ordered Ga0.5Sc0.5N (space group P3m1), at the lattice parameters of GaAlN2 | PBE | theoretical direct gap E_g,dir 3.208 eV
ordered Hf0.5Ti0.5Si (space group Pmc2_1), ε_[100] = +1.2%, uniaxial | LDA (VWN) | theoretical bandgap energy 0.00 eV
Cs2Pb2Cl3IBr2 (space group Pmm2) | r2SCAN | volume 40.7 Å^3/atom
TaSbCl (space group P3m1), under 6 GPa | PBE+D3(BJ) | volume 19.7 Å^3/atom
beryllium cadmium telluride (BeCd2Te3) (space group P3m1) | PBEsol (remark: without LO-TO splitting) | highest phonon wavenumber at q = 0 (without LO–TO splitting) 462 cm⁻¹
ordered Mg2Ge0.5Si0.5O4 (space group F-43m) | MACE-MPA-0 (machine-learned potential) | modulus of rigidity (Hill average) 101.0 GPa | VRH-averaged elastic modulus E 249.7 GPa | second-order elastic constant C11 271.9 GPa | second-order elastic constant C12 100.8 GPa | second-order elastic constant C44 112.8 GPa | Poisson's ratio (Voigt–Reuss–Hill average) 0.236
intermetallic MnFeCoNi (space group Pmm2), ε_[100] = +0.8%, uniaxial | PBEsol | magnetization M 0.00 μB/atom [experimental value: unstrained MnFeCoNi (fcc, Fm-3m): saturation moment per atom = 0.19 μB (as-cast, not at 0 K)]
VNbCN (space group P3m1) | LDA | density of states N(E) averaged over approximately E_F ± 0.2 eV 0.490 states/eV per atom | ⟨v_F⟩ 3.689 10⁵ m/s
intermetallic Fe13Sn3 (space group Pm-3m) | TPSS (remark: doubtful: it includes the strain energy of another functional's geometry) | formation energy per atom 0.02 eV/atom
ordered Ge0.5Si0.5O2 (space group R-3m) | PBEsol (remark: doubtful: it includes the strain energy of another functional's geometry) | formation energy per atom -1.96 eV/atom
InTe (space group P63/mmc), -0.8% uniaxial strain along [11-20] | LDA (remark: doubtful: the gap is so narrow that the bands may be crossed or inverted) | theoretical bandgap energy 0.12 eV [experimental value: InTe (P63/mmc): band gap = 2.1 eV (film, 1 layer, scanning tunnelling spectroscopy)]
CsCl-type indium monoantimonide | LDA | density of states N(E) averaged over approximately E_F ± 0.2 eV 0.569 states/eV per atom
scandium bismuth iron oxide (ScBi2FeO6) (space group R3), biaxially strained by +2% in the (0001) plane | PBE+U | max. atomic spin moment m_s 4.237 Bohr magnetons
ScAlO3 (scandium orthoaluminate) (space group R3m) | PBE | bulk modulus K 192 GPa [experimental value: ScAlO3 (orthorhombic perovskite, Pnma): bulk modulus = 218 GPa (298 K)]
CsPbBrCl2 perovskite (space group P4/mmm) | r2SCAN | theoretical direct gap E_g,dir 1.925 eV [experimental value: CsPbBrCl2 (alloy, Pnma): band gap = 2.88 eV]
gallium aluminum sulfide (GaAlS3) (space group Cm) | MACE-MPA-0 (machine-learned potential) (remark: without LO-TO splitting) | highest phonon wavenumber at q = 0 (without LO–TO splitting) 439 cm⁻¹